Relaxed structures from a DFT study of vanadium (V, which isn't a vacancy) on Cd's site in CdTe (F-43m)

They can include metastable forms and reference structures, such as a clean host or a free molecule. Learned potentials proposed many of the starting structures, and made any amorphous part.

A periodic cell (Cd26Te27V, net moment 3 μB), relaxed in HSE06:
54
Lattice="9.7754 0 -9.7754 0 9.7754 -9.7754 9.7754 9.7754 0" pbc="T T T"
Cd 13.04 13.027 -19.533
Te 17.988 17.989 -17.998
Te 11.441 11.355 -17.882
Te 14.673 14.674 -17.93
Cd 9.766 6.556 -16.316
Cd 9.792 13.03 -16.282
Cd 16.302 13.054 -16.297
Cd 13.042 16.302 -16.287
Cd 16.317 19.546 -16.316
Te 11.403 8.13 -14.651
Te 8.145 11.395 -14.664
Te 14.664 11.425 -14.661
Te 11.4 14.674 -14.653
Te 17.932 14.672 -14.669
Te 14.665 17.934 -14.663
Cd 6.512 6.523 -13.037
Cd 9.776 9.781 -13.029
Cd 19.531 13.016 -13.032
Cd 13.029 13.054 -13.02
Cd 13.012 19.544 -13.01
Te 11.391 4.849 -11.396
Te 8.146 8.136 -11.403
Te 14.646 8.127 -11.408
Te 17.896 11.328 -11.431
Te 4.885 11.394 -11.403
Te 11.402 11.402 -11.402
Te 8.145 14.663 -11.406
Te 14.657 14.672 -11.391
Te 11.332 17.988 -11.337
V 9.786 0.117 -9.767
Cd 9.776 6.515 -9.774
Cd 3.234 6.554 -9.78
Cd 16.316 6.551 -9.77
Cd 6.52 9.781 -9.772
Cd 13.032 9.779 -9.776
Cd 9.775 13.048 -9.773
Cd 16.296 13.015 -9.795
Te 8.155 4.85 -8.159
Te 4.899 8.13 -8.144
Te 11.403 8.135 -8.148
Te 8.147 11.401 -8.147
Te 14.663 11.395 -8.148
Te 11.403 14.665 -8.145
Cd 3.255 3.262 -6.519
Cd 6.528 6.494 -6.529
Cd 3.301 9.749 -6.472
Cd 9.775 9.779 -6.518
Te 4.885 4.874 -4.889
Te 8.144 8.126 -4.903
Te 11.403 11.393 -4.887
Cd 6.519 3.262 -3.254
Cd 6.477 9.745 -3.299
Cd 3.245 6.494 -3.247
Cd 9.784 6.551 -3.235

A periodic cell (Cd26Te27V, charge +3), relaxed in HSE06:
54
Lattice="9.7754 0 -9.7754 0 9.7754 -9.7754 9.7754 9.7754 0" pbc="T T T"
Te 11.186 11.197 -18.146
Te 18.073 18.085 -18.075
Te 14.675 14.67 -17.906
Te 14.666 11.434 -14.659
Te 17.912 14.668 -14.672
Te 14.665 17.913 -14.664
Te 11.398 8.156 -14.648
Te 8.167 11.379 -14.642
Te 11.421 14.672 -14.649
Cd 6.528 6.535 -13.022
Cd 9.782 9.77 -12.987
Cd 13.012 13.025 -13.007
Te 11.389 4.902 -11.389
Te 8.142 8.138 -11.408
Te 14.648 8.153 -11.398
Te 4.908 11.378 -11.382
Te 11.401 11.396 -11.403
Te 8.16 14.637 -11.391
Te 14.653 14.668 -11.415
Te 18.125 11.213 -11.195
Te 11.258 18.086 -11.247
Cd 9.775 6.57 -9.775
Cd 6.564 9.769 -9.767
Cd 12.988 9.767 -9.782
Cd 9.774 12.994 -9.774
V 9.77 19.509 -9.781
Cd 6.443 3.332 -9.675
Cd 3.297 6.485 -9.686
Te 8.16 4.902 -8.163
Te 4.902 8.155 -8.152
Te 14.639 11.377 -8.169
Te 11.388 14.638 -8.162
Te 11.405 8.137 -8.144
Te 8.147 11.395 -8.146
Cd 9.767 9.766 -6.558
Cd 6.466 0.099 -6.465
Cd 3.262 3.268 -6.512
Cd 0.088 6.487 -6.478
Cd 6.5 6.508 -6.497
Cd 13.024 6.54 -6.528
Cd 3.323 9.701 -6.451
Cd 6.544 13.027 -6.537
Cd 9.67 3.35 -6.43
Te 4.885 4.865 -4.889
Te 8.151 8.15 -4.901
Te 11.382 11.377 -4.91
Cd 3.315 0.099 -3.313
Cd 0.102 3.334 -3.331
Cd 6.512 3.27 -3.262
Cd 3.278 6.51 -3.275
Cd 9.696 6.489 -3.288
Cd 6.465 9.703 -3.311
Cd 3.34 3.344 -0.101
Cd 6.485 6.487 -0.083

A periodic cell (Cd26Te27V, charge +3, net moment 2 μB), relaxed in HSE06:
54
Lattice="9.7754 0 -9.7754 0 9.7754 -9.7754 9.7754 9.7754 0" pbc="T T T"
Te 11.316 11.322 -18.009
Te 17.983 17.994 -17.989
Te 14.661 14.641 -17.932
Cd 13.02 9.792 -16.307
Cd 16.293 13.053 -16.294
Te 11.402 8.143 -14.666
Te 8.147 11.394 -14.659
Te 14.662 11.383 -14.664
Te 11.402 14.644 -14.661
Te 17.926 14.645 -14.664
Te 14.664 17.916 -14.663
Cd 6.512 6.527 -13.036
Cd 13.034 6.53 -13.034
Cd 9.771 9.795 -13.029
Cd 16.306 9.792 -13.018
Cd 13.036 13.052 -13.028
Te 11.401 4.882 -11.402
Te 8.141 8.125 -11.409
Te 14.667 8.142 -11.401
Te 4.89 11.393 -11.401
Te 11.403 11.385 -11.403
Te 14.665 14.643 -11.393
Te 8.151 14.653 -11.401
Te 18.005 11.328 -11.317
Te 11.349 17.995 -11.331
Cd 6.522 3.259 -9.752
Cd 3.262 6.528 -9.757
Cd 9.775 6.54 -9.775
Cd 16.293 6.532 -9.785
Cd 6.522 9.795 -9.78
Cd 13.03 9.794 -9.768
Cd 9.775 13.05 -9.774
V 9.772 19.521 -9.778
Te 8.15 4.881 -8.148
Te 4.884 8.146 -8.148
Te 11.408 8.123 -8.142
Te 8.147 11.385 -8.146
Te 14.659 11.391 -8.148
Te 11.398 14.653 -8.149
Cd 6.51 0.027 -6.51
Cd 3.256 3.269 -6.517
Cd 9.76 3.265 -6.517
Cd 0.014 6.53 -6.515
Cd 6.518 6.53 -6.515
Cd 13.042 6.529 -6.512
Cd 9.78 9.794 -6.519
Te 4.886 4.88 -4.888
Te 8.149 8.14 -4.883
Te 11.403 11.391 -4.891
Cd 3.268 0.027 -3.264
Cd 0.021 3.265 -3.258
Cd 6.519 3.273 -3.257
Cd 9.769 6.534 -3.253
Cd 3.25 3.258 -0.016

A periodic cell (Cd26Te27V, charge -1, net moment 4 μB), relaxed in HSE06:
54
Lattice="9.7754 0 -9.7754 0 9.7754 -9.7754 9.7754 9.7754 0" pbc="T T T"
Cd 13.015 13.023 -19.499
Cd 16.324 16.322 -19.52
Te 17.998 17.944 -17.995
Te 11.391 11.364 -17.938
Te 14.667 14.671 -17.922
Cd 13.023 9.808 -16.296
Cd 9.824 13.022 -16.31
Cd 16.288 13.052 -16.284
Cd 13.049 16.306 -16.28
Cd 19.522 16.322 -16.318
Cd 16.349 19.511 -16.347
Te 11.405 8.132 -14.665
Te 8.147 11.397 -14.679
Te 14.666 11.404 -14.661
Te 11.406 14.669 -14.661
Te 17.922 14.671 -14.664
Te 14.664 17.954 -14.664
Cd 13.023 6.514 -13.022
Cd 9.778 9.781 -13.045
Cd 16.305 9.798 -13.023
Cd 6.516 13.022 -13.031
Cd 19.507 13.022 -13.017
Cd 13.043 13.05 -13.036
Cd 9.813 16.323 -12.999
Cd 16.281 16.306 -13.044
Cd 12.982 19.513 -12.979
Te 11.402 4.861 -11.402
Te 8.146 8.142 -11.402
Te 14.666 8.13 -11.407
Te 4.87 11.397 -11.4
Te 11.404 11.402 -11.405
Te 17.942 11.365 -11.399
Te 8.139 14.656 -11.413
Te 14.66 14.673 -11.399
Te 11.326 17.963 -11.326
V 9.763 0.077 -9.766
Cd 9.775 6.504 -9.775
Cd 6.505 9.781 -9.769
Cd 13.045 9.778 -9.779
Cd 16.315 13.017 -9.826
Cd 9.777 13.057 -9.773
Cd 13.001 16.329 -9.803
Te 14.679 11.395 -8.152
Te 8.146 4.861 -8.15
Te 4.881 8.135 -8.141
Te 11.402 8.139 -8.149
Te 8.145 11.402 -8.145
Te 11.413 14.656 -8.137
Cd 6.527 6.516 -6.526
Cd 9.773 9.779 -6.504
Cd 13.037 13.021 -6.516
Te 4.887 4.875 -4.888
Te 8.146 8.129 -4.883
Te 11.402 11.395 -4.874

A periodic cell (Cd26Te27V, charge -3), relaxed in HSE06:
54
Lattice="9.7754 0 -9.7754 0 9.7754 -9.7754 9.7754 9.7754 0" pbc="T T T"
Cd 13.035 13.024 -19.516
Cd 16.349 16.34 -19.526
Te 18.067 18.024 -18.07
Te 11.348 11.353 -17.997
Te 14.683 14.684 -17.933
Cd 19.522 16.341 -16.351
Cd 16.371 19.484 -16.37
Cd 13.013 9.81 -16.325
Cd 9.826 13.025 -16.31
Cd 16.291 13.047 -16.289
Cd 13.058 16.312 -16.281
Te 11.407 8.142 -14.682
Te 8.147 11.404 -14.692
Te 14.668 11.404 -14.667
Te 11.406 14.685 -14.657
Te 17.936 14.683 -14.681
Te 14.674 17.971 -14.67
Cd 9.779 9.792 -13.056
Cd 16.284 16.308 -13.053
Cd 13.035 6.533 -13.032
Cd 16.33 9.81 -13.011
Cd 13.047 13.049 -13.044
Cd 19.522 13.021 -13.032
Cd 9.807 16.342 -12.993
Cd 12.974 19.493 -12.98
Te 11.418 4.874 -11.416
Te 8.153 8.145 -11.412
Te 14.681 8.145 -11.409
Te 4.876 11.406 -11.422
Te 11.411 11.404 -11.412
Te 8.144 14.664 -11.418
Te 14.659 14.683 -11.398
Te 18.008 11.345 -11.346
Te 11.271 18.032 -11.285
V 9.786 0.053 -9.782
Cd 9.787 6.509 -9.783
Cd 6.509 9.792 -9.787
Cd 13.057 9.792 -9.776
Cd 16.319 13.015 -9.83
Cd 9.78 13.053 -9.781
Cd 12.981 16.347 -9.821
Te 8.151 4.873 -8.155
Te 4.88 8.145 -8.161
Te 11.414 8.145 -8.152
Te 8.148 11.405 -8.151
Te 14.693 11.404 -8.149
Te 11.416 14.666 -8.15
Cd 3.278 3.264 -6.527
Cd 6.532 6.532 -6.539
Cd 9.789 9.793 -6.51
Te 4.898 4.898 -4.896
Te 8.153 8.146 -4.89
Te 11.422 11.41 -4.884
Cd 6.522 3.256 -3.272

A periodic cell (Cd26Te27V, charge -3, net moment 4 μB), relaxed in HSE06:
54
Lattice="9.7754 0 -9.7754 0 9.7754 -9.7754 9.7754 9.7754 0" pbc="T T T"
Cd 13.033 13.042 -19.52
Cd 16.325 16.32 -19.537
Te 18.024 17.941 -18.022
Te 11.416 11.391 -17.933
Te 14.678 14.678 -17.92
Cd 16.364 19.509 -16.361
Cd 13.031 9.811 -16.308
Cd 9.825 13.041 -16.312
Cd 16.292 13.044 -16.29
Cd 19.536 16.319 -16.324
Te 11.415 8.147 -14.68
Te 8.158 11.407 -14.69
Te 14.669 11.412 -14.668
Te 11.418 14.678 -14.661
Te 17.92 14.677 -14.676
Te 14.674 17.955 -14.671
Cd 9.784 9.786 -13.052
Cd 6.519 6.532 -13.044
Cd 13.036 6.535 -13.035
Cd 16.312 9.811 -13.031
Cd 13.046 13.045 -13.044
Cd 19.527 13.043 -13.033
Cd 9.8 16.324 -13.015
Cd 12.982 19.516 -12.987
Te 11.417 4.883 -11.415
Te 8.156 8.15 -11.409
Te 14.679 8.149 -11.416
Te 4.878 11.407 -11.411
Te 11.411 11.406 -11.413
Te 17.941 11.39 -11.419
Te 8.146 14.657 -11.42
Te 14.663 14.677 -11.415
Te 11.315 17.96 -11.325
V 9.777 0.104 -9.775
Cd 9.786 6.513 -9.783
Cd 6.513 9.786 -9.782
Cd 13.052 9.787 -9.782
Cd 9.78 13.048 -9.781
Cd 16.319 13.035 -9.825
Cd 13.006 16.328 -9.809
Te 8.152 4.881 -8.154
Te 4.881 8.148 -8.154
Te 11.411 8.15 -8.155
Te 8.149 11.406 -8.152
Te 14.69 11.406 -8.159
Te 11.417 14.659 -8.15
Cd 3.278 3.263 -6.523
Cd 6.53 6.534 -6.537
Cd 13.049 6.533 -6.515
Cd 9.783 9.788 -6.514
Te 4.897 4.9 -4.897
Te 8.148 8.148 -4.891
Te 11.412 11.411 -4.887
Cd 6.519 3.256 -3.274

A periodic cell (Cd26Te27V, charge -2, net moment 5 μB), relaxed in HSE06:
54
Lattice="9.7754 0 -9.7754 0 9.7754 -9.7754 9.7754 9.7754 0" pbc="T T T"
Cd 13.024 13.024 -19.507
Cd 16.309 16.308 -19.527
Te 11.356 11.392 -17.973
Te 17.912 17.96 -17.962
Te 14.658 14.669 -17.914
Cd 6.54 9.772 -16.308
Cd 13.006 9.823 -16.322
Cd 9.822 13.022 -16.306
Cd 16.289 13.053 -16.28
Cd 19.519 16.33 -16.33
Te 11.411 8.138 -14.673
Te 8.156 11.407 -14.662
Te 14.658 11.4 -14.668
Te 11.409 14.671 -14.667
Te 17.93 14.673 -14.664
Te 14.663 17.939 -14.662
Cd 6.517 6.538 -13.035
Cd 13.027 6.516 -13.027
Cd 3.243 9.772 -13.01
Cd 9.785 9.776 -13.042
Cd 16.316 9.817 -13.006
Cd 6.523 13.031 -13.03
Cd 19.5 13.007 -13.003
Cd 13.043 13.053 -13.04
Cd 9.801 16.311 -13.01
Te 11.407 4.866 -11.407
Te 8.156 8.145 -11.394
Te 14.668 8.136 -11.413
Te 4.891 11.407 -11.395
Te 11.41 11.403 -11.41
Te 8.146 14.658 -11.403
Te 14.662 14.673 -11.399
Te 11.371 17.958 -11.407
Te 17.979 11.335 -11.338
Cd 9.776 6.494 -9.773
Cd 6.51 9.777 -9.765
Cd 13.043 9.775 -9.783
Cd 9.777 13.04 -9.773
Cd 16.317 13.013 -9.821
Cd 13.003 16.327 -9.803
V 9.805 19.489 -9.747
Te 11.396 8.143 -8.154
Te 14.664 11.402 -8.155
Te 8.143 4.867 -8.141
Te 4.882 8.137 -8.138
Te 8.141 11.403 -8.139
Te 11.405 14.661 -8.146
Cd 6.527 6.516 -6.518
Cd 13.039 6.539 -6.51
Cd 9.767 9.774 -6.505
Cd 13.032 13.026 -6.517
Te 4.888 4.875 -4.886
Te 8.139 8.137 -4.877
Te 11.393 11.401 -4.883

A periodic cell (Cd26Te27V, charge -2, net moment 3 μB), relaxed in HSE06 with forces of up to 0.10 eV/Å left:
54
Lattice="9.7754 0 -9.7754 0 9.7754 -9.7754 9.7754 9.7754 0" pbc="T T T"
V 9.756 9.786 -19.501
Cd 13.014 13.031 -19.513
Cd 16.299 16.31 -19.53
Te 11.396 11.358 -17.963
Te 17.973 17.906 -17.972
Te 14.66 14.662 -17.918
Cd 13.014 9.819 -16.307
Cd 9.823 13.014 -16.324
Cd 16.286 13.052 -16.272
Cd 19.523 16.316 -16.306
Cd 16.338 19.53 -16.336
Te 11.406 8.139 -14.685
Te 8.154 11.401 -14.675
Te 14.668 11.401 -14.661
Te 11.402 14.66 -14.67
Te 17.924 14.663 -14.652
Te 14.671 17.953 -14.662
Cd 6.519 6.527 -13.036
Cd 13.022 6.524 -13.035
Cd 9.789 9.773 -13.045
Cd 16.313 9.821 -13.009
Cd 6.523 13.036 -13.028
Cd 13.051 13.049 -13.043
Cd 19.503 13.017 -13.005
Cd 9.806 16.321 -13.01
Cd 12.994 19.534 -12.993
Te 11.405 4.867 -11.417
Te 8.151 8.143 -11.399
Te 14.669 8.135 -11.42
Te 17.979 11.344 -11.383
Te 4.877 11.402 -11.397
Te 11.41 11.407 -11.409
Te 8.148 14.672 -11.402
Te 14.678 14.658 -11.397
Te 11.333 17.968 -11.335
Cd 9.778 6.493 -9.775
Cd 6.507 9.775 -9.762
Cd 13.048 9.774 -9.784
Cd 9.778 13.046 -9.771
Cd 16.334 13.002 -9.827
Cd 13.008 16.326 -9.81
Te 11.398 8.144 -8.15
Te 14.67 11.409 -8.15
Te 8.136 4.866 -8.144
Te 4.865 8.139 -8.143
Te 8.141 11.407 -8.138
Te 11.402 14.68 -8.149
Cd 6.517 6.526 -6.521
Cd 13.041 6.533 -6.511
Cd 9.767 9.776 -6.5
Cd 13.023 13.04 -6.521
Te 4.884 4.878 -4.888
Te 8.135 8.137 -4.873
Te 11.397 11.409 -4.878

A periodic cell (Cd26Te27V, charge -3, net moment 4 μB), relaxed in HSE06:
54
Lattice="9.7754 0 -9.7754 0 9.7754 -9.7754 9.7754 9.7754 0" pbc="T T T"
Cd 13.008 13.018 -19.502
Cd 16.318 16.328 -19.517
Te 17.992 17.992 -18.013
Te 11.376 11.358 -17.933
Te 14.662 14.674 -17.918
Cd 13.029 9.811 -16.308
Cd 9.81 13.017 -16.322
Cd 16.295 13.063 -16.272
Cd 19.514 16.338 -16.345
Cd 16.338 19.535 -16.346
Te 11.409 8.131 -14.689
Te 8.15 11.398 -14.68
Te 14.664 11.413 -14.662
Te 11.396 14.671 -14.675
Te 17.944 14.677 -14.656
Te 14.671 17.955 -14.67
Cd 9.789 9.772 -13.055
Cd 6.527 6.546 -13.042
Cd 16.295 9.809 -13.011
Cd 6.522 13.02 -13.028
Cd 19.5 13.002 -12.982
Cd 13.034 13.059 -13.046
Cd 9.794 16.306 -13.009
Cd 12.999 19.519 -12.986
Te 11.402 4.86 -11.4
Te 14.662 8.125 -11.411
Te 8.154 8.155 -11.4
Te 4.87 11.398 -11.392
Te 11.409 11.406 -11.417
Te 17.917 11.356 -11.355
Te 8.135 14.658 -11.4
Te 14.676 14.672 -11.417
Te 11.373 17.9 -11.356
Cd 9.776 6.505 -9.773
Cd 6.507 9.778 -9.761
Cd 13.043 9.777 -9.786
Cd 9.775 13.033 -9.776
Cd 16.305 13.032 -9.801
Cd 13.036 16.299 -9.788
Te 8.143 4.872 -8.143
Te 4.884 8.132 -8.135
Te 11.398 8.152 -8.147
Te 8.14 11.409 -8.131
Te 14.662 11.405 -8.148
Te 11.404 14.658 -8.142
Cd 6.523 6.514 -6.505
Cd 13.034 6.541 -6.51
Cd 9.761 9.771 -6.495
Cd 13.015 13.021 -6.506
Te 4.884 4.864 -4.885
Te 8.136 8.137 -4.86
Te 11.389 11.39 -4.854
Cd 3.245 6.51 -3.263
V 0.061 0.041 -0.058

A periodic cell (Cd26Te27V, charge -2, net moment 3 μB), relaxed in HSE06:
54
Lattice="9.7754 0 -9.7754 0 9.7754 -9.7754 9.7754 9.7754 0" pbc="T T T"
Cd 13.02 13.025 -19.491
Cd 16.329 16.322 -19.526
Te 18.008 17.95 -18.004
Te 11.394 11.364 -17.93
Te 14.67 14.682 -17.918
Cd 16.361 19.522 -16.353
Cd 13.029 9.802 -16.292
Cd 9.833 13.028 -16.302
Cd 16.286 13.052 -16.284
Cd 13.052 16.319 -16.277
Cd 19.531 16.322 -16.323
Te 11.414 8.126 -14.665
Te 8.157 11.399 -14.675
Te 14.665 11.408 -14.661
Te 11.412 14.682 -14.656
Te 17.916 14.684 -14.668
Te 14.664 17.974 -14.662
Cd 6.502 6.544 -13.044
Cd 13.026 6.503 -13.022
Cd 9.787 9.773 -13.043
Cd 16.298 9.793 -13.031
Cd 6.513 13.015 -13.034
Cd 19.5 13.028 -13.024
Cd 13.044 13.052 -13.038
Cd 9.802 16.321 -12.999
Cd 12.969 19.523 -12.968
Te 11.404 4.853 -11.404
Te 8.151 8.143 -11.398
Te 14.668 8.124 -11.414
Te 4.871 11.398 -11.393
Te 11.408 11.402 -11.408
Te 17.93 11.369 -11.405
Te 8.137 14.649 -11.415
Te 14.657 14.684 -11.402
Te 11.316 17.958 -11.317
V 9.766 0.092 -9.775
Cd 9.776 6.495 -9.774
Cd 6.505 9.773 -9.764
Cd 13.044 9.771 -9.786
Cd 9.775 13.046 -9.775
Cd 16.309 13.023 -9.828
Cd 12.997 16.326 -9.794
Te 11.399 8.141 -8.152
Te 14.678 11.394 -8.157
Te 8.146 4.854 -8.146
Te 4.881 8.128 -8.135
Te 8.142 11.402 -8.143
Te 11.414 14.647 -8.136
Cd 6.524 6.503 -6.526
Cd 9.764 9.771 -6.508
Cd 13.04 13.013 -6.513
Te 4.887 4.868 -4.888
Te 8.137 8.122 -4.886
Te 11.393 11.396 -4.877

A periodic cell (Cd26Te27V, charge +1, net moment 2 μB), relaxed in DD-RSH-CAM with forces of up to 0.10 eV/Å left:
54
Lattice="9.7754 0 -9.7754 0 9.7754 -9.7754 9.7754 9.7754 0" pbc="T T T"
Te 11.309 11.317 -18.016
Te 17.973 17.975 -17.974
Te 14.659 14.651 -17.925
Te 11.407 8.155 -14.655
Te 8.154 11.401 -14.65
Te 14.663 11.405 -14.664
Te 11.406 14.649 -14.671
Te 17.922 14.652 -14.658
Te 14.663 17.916 -14.666
Cd 6.52 6.521 -13.03
Cd 9.779 9.781 -13.013
Cd 13.031 13.035 -13.028
Te 11.4 4.902 -11.401
Te 8.139 8.143 -11.409
Te 14.657 8.152 -11.406
Te 4.901 11.403 -11.395
Te 11.404 11.404 -11.402
Te 8.154 14.657 -11.399
Te 14.664 14.655 -11.403
Te 11.358 17.976 -11.35
Te 18.008 11.324 -11.317
Cd 9.772 6.548 -9.775
Cd 6.535 9.781 -9.77
Cd 13.016 9.777 -9.775
Cd 9.775 13.026 -9.771
V 9.77 19.495 -9.781
Cd 6.514 3.271 -9.742
Cd 3.28 6.513 -9.736
Te 14.649 11.4 -8.155
Te 8.147 4.9 -8.15
Te 11.405 8.14 -8.142
Te 4.896 8.154 -8.139
Te 8.148 11.4 -8.143
Te 11.396 14.658 -8.149
Cd 6.501 0.052 -6.499
Cd 3.259 3.273 -6.515
Cd 9.741 3.27 -6.518
Cd 0.032 6.515 -6.492
Cd 6.511 6.521 -6.503
Cd 13.033 6.52 -6.522
Cd 3.258 9.774 -6.516
Cd 9.773 9.775 -6.528
Cd 6.523 13.037 -6.521
Te 4.887 4.88 -4.887
Te 8.147 8.147 -4.888
Te 11.398 11.398 -4.899
Cd 3.283 0.051 -3.275
Cd 0.037 3.271 -3.258
Cd 6.518 3.275 -3.257
Cd 3.269 6.521 -3.266
Cd 9.756 6.509 -3.273
Cd 6.518 9.77 -3.259
Cd 3.255 3.27 -0.031
Cd 6.5 6.512 -0.03

A periodic cell (Cd26Te27V, net moment 3 μB), relaxed in DD-RSH-CAM:
54
Lattice="9.7754 0 -9.7754 0 9.7754 -9.7754 9.7754 9.7754 0" pbc="T T T"
Cd 13.046 13.033 -19.535
Te 17.968 17.97 -17.978
Te 11.459 11.38 -17.865
Te 14.674 14.676 -17.927
Cd 9.767 6.549 -16.312
Cd 9.789 13.035 -16.276
Cd 16.304 13.054 -16.299
Cd 13.042 16.303 -16.287
Cd 16.311 19.545 -16.311
Te 8.144 11.395 -14.663
Te 14.664 11.43 -14.66
Te 11.403 14.676 -14.652
Te 17.929 14.673 -14.669
Te 14.665 17.931 -14.663
Te 11.403 8.129 -14.649
Cd 6.512 6.523 -13.037
Cd 9.775 9.781 -13.028
Cd 13.028 13.054 -13.019
Cd 13.017 19.544 -13.015
Te 11.39 4.85 -11.395
Te 8.146 8.136 -11.403
Te 14.644 8.126 -11.408
Te 4.886 11.395 -11.404
Te 11.402 11.402 -11.402
Te 17.879 11.352 -11.448
Te 8.145 14.661 -11.407
Te 14.657 14.674 -11.393
Te 11.352 17.968 -11.356
V 9.787 0.118 -9.766
Cd 3.238 6.547 -9.778
Cd 9.776 6.515 -9.774
Cd 16.311 6.545 -9.772
Cd 6.521 9.78 -9.773
Cd 13.032 9.779 -9.775
Cd 9.776 13.047 -9.773
Cd 16.29 13.02 -9.794
Te 8.155 4.851 -8.159
Te 4.901 8.129 -8.145
Te 11.403 8.135 -8.148
Te 8.147 11.402 -8.147
Te 14.662 11.395 -8.147
Te 11.403 14.664 -8.144
Cd 3.256 3.262 -6.518
Cd 6.528 6.492 -6.529
Cd 3.305 9.745 -6.467
Cd 9.776 9.779 -6.518
Te 4.885 4.874 -4.889
Te 8.144 8.125 -4.905
Te 11.404 11.394 -4.888
Cd 6.518 3.262 -3.255
Cd 6.473 9.742 -3.303
Cd 9.757 13.021 -3.263
Cd 3.244 6.492 -3.247
Cd 9.783 6.544 -3.239

A periodic cell (Cd26Te27V, charge -1, net moment 4 μB), relaxed in DD-RSH-CAM:
54
Lattice="9.7754 0 -9.7754 0 9.7754 -9.7754 9.7754 9.7754 0" pbc="T T T"
Cd 13.017 13.025 -19.499
Cd 16.321 16.321 -19.52
Te 17.982 17.93 -17.98
Te 11.403 11.372 -17.935
Te 14.667 14.672 -17.922
Cd 13.022 9.806 -16.295
Cd 9.826 13.02 -16.311
Cd 16.289 13.052 -16.285
Cd 13.049 16.306 -16.281
Cd 19.522 16.321 -16.315
Cd 16.346 19.509 -16.344
Te 11.406 8.132 -14.664
Te 8.146 11.398 -14.68
Te 14.666 11.403 -14.662
Te 11.405 14.671 -14.66
Te 17.922 14.672 -14.665
Te 14.664 17.952 -14.664
Cd 13.023 6.513 -13.022
Cd 9.778 9.78 -13.046
Cd 16.303 9.797 -13.023
Cd 6.515 13.021 -13.032
Cd 13.043 13.049 -13.036
Cd 19.508 13.024 -13.019
Cd 9.812 16.324 -12.999
Cd 16.281 16.307 -13.045
Cd 12.986 19.515 -12.983
Te 11.403 4.861 -11.403
Te 8.146 8.143 -11.402
Te 14.665 8.13 -11.408
Te 4.871 11.398 -11.401
Te 11.404 11.402 -11.405
Te 17.937 11.372 -11.411
Te 8.138 14.656 -11.414
Te 14.659 14.674 -11.398
Te 11.341 17.961 -11.339
V 9.753 0.082 -9.755
Cd 9.776 6.503 -9.776
Cd 6.505 9.781 -9.77
Cd 13.046 9.777 -9.779
Cd 16.315 13.015 -9.827
Cd 9.776 13.058 -9.773
Cd 13.001 16.329 -9.802
Te 14.679 11.395 -8.151
Te 8.145 4.86 -8.149
Te 4.882 8.135 -8.14
Te 11.401 8.139 -8.149
Te 8.146 11.402 -8.145
Te 11.414 14.656 -8.136
Cd 6.526 6.514 -6.526
Cd 9.773 9.779 -6.504
Cd 13.038 13.02 -6.515
Te 4.887 4.876 -4.887
Te 8.145 8.129 -4.884
Te 11.403 11.397 -4.874

A periodic cell (Cd26Te27V, charge +3), relaxed in DD-RSH-CAM with forces of up to 0.18 eV/Å left:
54
Lattice="9.7754 0 -9.7754 0 9.7754 -9.7754 9.7754 9.7754 0" pbc="T T T"
Te 11.178 11.189 -18.153
Te 18.082 18.097 -18.082
Te 14.676 14.67 -17.908
Te 14.666 11.431 -14.659
Te 17.913 14.669 -14.672
Te 14.665 17.913 -14.664
Te 11.399 8.158 -14.65
Te 8.169 11.38 -14.643
Te 11.419 14.672 -14.649
Cd 6.529 6.534 -13.021
Cd 9.781 9.77 -12.988
Cd 13.012 13.023 -13.008
Te 11.388 4.9 -11.388
Te 8.141 8.138 -11.408
Te 14.65 8.155 -11.399
Te 4.908 11.379 -11.381
Te 11.402 11.397 -11.403
Te 8.16 14.638 -11.391
Te 14.652 14.668 -11.413
Te 18.134 11.204 -11.187
Te 11.25 18.099 -11.239
Cd 9.775 6.569 -9.775
Cd 6.563 9.769 -9.767
Cd 12.988 9.767 -9.782
Cd 9.774 12.994 -9.774
V 9.77 19.51 -9.781
Cd 6.449 3.324 -9.678
Cd 3.292 6.487 -9.685
Te 8.16 4.899 -8.163
Te 4.9 8.157 -8.151
Te 14.639 11.378 -8.17
Te 11.388 14.638 -8.161
Te 11.405 8.137 -8.143
Te 8.147 11.395 -8.145
Cd 9.767 9.766 -6.557
Cd 6.468 0.103 -6.468
Cd 3.261 3.265 -6.514
Cd 0.088 6.49 -6.482
Cd 6.501 6.508 -6.498
Cd 13.023 6.538 -6.529
Cd 3.316 9.708 -6.458
Cd 6.543 13.025 -6.537
Cd 9.676 3.341 -6.437
Te 4.885 4.865 -4.889
Te 8.151 8.152 -4.898
Te 11.381 11.378 -4.91
Cd 3.312 0.103 -3.31
Cd 0.099 3.327 -3.325
Cd 6.513 3.267 -3.261
Cd 3.276 6.51 -3.274
Cd 9.696 6.492 -3.284
Cd 6.47 9.708 -3.305
Cd 3.333 3.335 -0.096
Cd 6.488 6.49 -0.083
